DFT results

1. InScO3 (space group P2/m): SevenNet-0 (machine-learned potential) volume 12.3 Å³/atom
2. Sc2GaN3 (space group Pm): r²SCAN theoretical band gap 2.91 eV
3. half-Heusler TiFeSb: GGA-PBEsol density 7.393 g/cm³, mean distance to the nearest neighbour 2.543 Å, lattice constant a 5.873 Å, mean distance from the Fe site to its 8 nearest neighbours 2.543 Å
4. CuAlS2 (space group Amm2): rev-vdW-DF2 volume 17.5 Å³/atom; vs observed: CuAlS2 (I-42d): volume 18.57 Å³/atom (diffraction)